silica in C2221, orthorhombic (at a pressure of 4 GPa) was studied in r2SCAN, where its lattice constant a equals 4.611 Å, its lattice constant b equals 8.611 Å, its lattice constant c equals 7.816 Å, its density equals 2.572 g/cm³, its mean distance to the nearest neighbour equals 1.602 Å and its shortest distance from O to its first shell of neighbours equals 1.595 Å. When SiO2 (C2221) is measured, a = 5.034, b = 8.755, c = 8.212 Å (diffraction, on the paper's own axes). When SiO2 (α-tridymite, C2221) at ambient pressure is measured, the density is 2.26 g/cm³.

Pt2HfSSe5 in P3m1, trigonal was studied in MS0 (remark: doubtful: it includes the strain energy of another functional's geometry), where its formation energy equals -0.71 eV per atom.

Within PBEsol, Ca4GeS5 in I4, tetragonal is found to have a density of 2.972 g/cm³, a mean distance to the nearest neighbour of 2.717 Å, a lattice constant a of 8.853 Å, a lattice constant c of 5.608 Å and a mean distance from the S site to its 6 nearest neighbours of 2.803 Å.

FeCoAl2 in Fm-3m (at 15 GPa) was studied in PBEsol+DMFT, where its largest lasting moment of a d shell in the paramagnet equals 0.267 μB, its largest instantaneous moment of a d shell equals 1.580 μB and its mass enhancement of the quasiparticles equals 1.375.

CdFeSn in P4/nmm was studied in HSE06, where its calculated band gap equals 0.00 eV.

Within PET-OMAD-S (machine-learned potential), Al3GaS4Te2 in Cm is found to have a transverse speed of sound in a polycrystal of 2.401 km/s and an elastic Debye temperature of 270.4 K.

Within HSE06, Li2BaSiTe3Se in Cm, monoclinic is found to have a calculated smallest direct gap of 1.659 eV and a hole mass (harmonic mean over directions) of 0.558 m_e.

AlTiSr2O6 in Fm-3m, cubic was studied in rMS-RPBEl, where its formation energy equals -2.76 eV per atom.

Within B1WC, ZnMgNa2Sb2 in P-4m2, tetragonal is found to have a calculated band gap of 1.08 eV.

Zn5MgS3Te3 in P3m1, trigonal was studied in HSE06, where its calculated band gap equals 1.16 eV.

lutetium pyrosilicate in C2/m, monoclinic was studied in PET-OMAD-S (machine-learned potential), where its volume equals 12.7 Å³ per atom. As measured, it has a volume of 12.51 Å³/atom (293 K, diffraction).

Within PET-OMAD-S (machine-learned potential), AgGaCl3Br in P1 (-1% uniaxial strain along [100]) (remark: without LO-TO splitting) is found to have a highest zone-center phonon of 351 cm⁻¹.

Within r2SCAN, Ba2IrCu in R3m (+1.5% biaxial strain in the (0001) plane) is found to have a lattice constant a of 4.455 Å, a lattice constant c of 25.30 Å, a density of 6.076 g/cm³, a mean distance to the nearest neighbour of 2.912 Å, a shortest distance from Cu to its first shell of neighbours of 2.572 Å and a longest distance from Cu to its first shell of neighbours of 2.572 Å.

Sc2SeO in R-3m, rhombohedral was studied in MACE-MPA-0 (machine-learned potential), where its elastic constant C44 equals 67.54 GPa, its Poisson's ratio (Hill average) equals 0.253, its longitudinal speed of sound in a polycrystal equals 5.715 km/s, its transverse speed of sound in a polycrystal equals 3.285 km/s and its elastic Debye temperature equals 436.6 K.

Within rVV10, PtLaZn in P4/nmm, tetragonal is found to have a density of states within about 0.2 eV of the Fermi level of 0.649 states/eV per atom.

Sn2Ba in P63/mmc, hexagonal was studied in PBEsol, where its volume equals 34.6 Å³ per atom. In the lab, Sn2Ba (P-3m1) shows a volume of 34.65 Å³/atom (293 K, diffraction).

Within r2SCAN, CuCo3NiTa in R3m, rhombohedral is found to have a formation energy of 0.00 eV per atom.

Zn2Cd6SSe7 in P3m1, trigonal (+1.5% equibiaxial strain in (0001)) was studied in PBEsol, where its volume equals 26.7 Å³ per atom.

BiSb3Se6 in Pm, monoclinic was studied in r²SCAN+D3(BJ), where its formation energy equals -0.31 eV per atom.

Al6Ga4TaZr in I-42m, tetragonal was studied in rSCAN (remark: doubtful: it includes the strain energy of another functional's geometry), where its energy of mixing from TaGa2Al3 and ZrGa2Al3 in the P-4m2 structure equals 5.743 meV/atom.

zinc blende beryllium sulfide (-3% equibiaxial strain in (001)) was studied in PET-OMat-S (machine-learned potential) (remark: without LO-TO splitting), where its highest zone-center phonon equals 586 cm⁻¹.

Zn2Si in Fm-3m (+2% biaxial strain in the (001) plane) was studied in HSE06 (remark: without LO-TO splitting), where its highest zone-center phonon equals 221 cm⁻¹.

Within RPA@r²SCAN, AuNbTi2 in P4/mmm, tetragonal is found to have a formation energy of -0.24 eV per atom.

Within r2SCAN, 4H-silicon carbide (-0.5% equibiaxial strain in (11-20)) is found to have a lowest optical phonon at the zone centre (negative if imaginary) of 199.9 cm⁻¹, a mean lattice thermal conductivity at 300 K of 430.5 W/(m K), a lattice thermal conductivity across the c axis at 300 K of 461.8 W/(m K), a lattice thermal conductivity along the c axis at 300 K of 367.8 W/(m K) and a mean lattice thermal conductivity at 300 K with a single isotope of each element of 487.0 W/(m K). As measured, SiC (4H, P63mc) has a thermal conductivity of 4.8 W/(cm K) (single crystal, 5e+15 carriers per cm³, in the basal plane, 298 K, n-type, steady-state temperature difference). As measured, unstrained SiC (4H, P63mc) has a thermal conductivity of 5 W/(cm K) and a thermal conductivity of 324 W/(m K) (single crystal, along c, 300 K, semi-insulating).

Rh2GeSb in Pmc21 was studied in PBEsol, where its phonon-limited resistivity at 300 K equals 22.8 μΩ cm.

Within r2SCAN, B4PAsSb2 in I-42m, tetragonal is found to have a hole mass (harmonic mean over directions) of 0.223 m_e.

Sc3SeS2 in Immm was studied in MACE-MPA-0 (machine-learned potential), where its formation energy equals -1.78 eV per atom.

Within PBEsol, CaLiBi in I4/mmm is found to have a lowest optical phonon at the zone centre (negative if imaginary) of 48.93 cm⁻¹.

Within MACE-MPA-0 (machine-learned potential), Be2Ge2BiSb3 in C2, monoclinic is found to have a lowest optical phonon at the zone centre (negative if imaginary) of 56.07 cm⁻¹.

CoRuTa in P63/mmc, hexagonal (at a pressure of 6 GPa) was studied in r²SCAN+rVV10, where its volume equals 13.2 Å³ per atom.

Within r²SCAN+D3(BJ), Cu2AgSbTe4 in I-42m, tetragonal (+0.75% equibiaxial strain in (110)) is found to have a volume of 29.2 Å³ per atom.

Within HSE06, ZrNbAlC in P-3m1 is found to have a density of states within about 0.2 eV of the Fermi level of 0.253 states/eV per atom.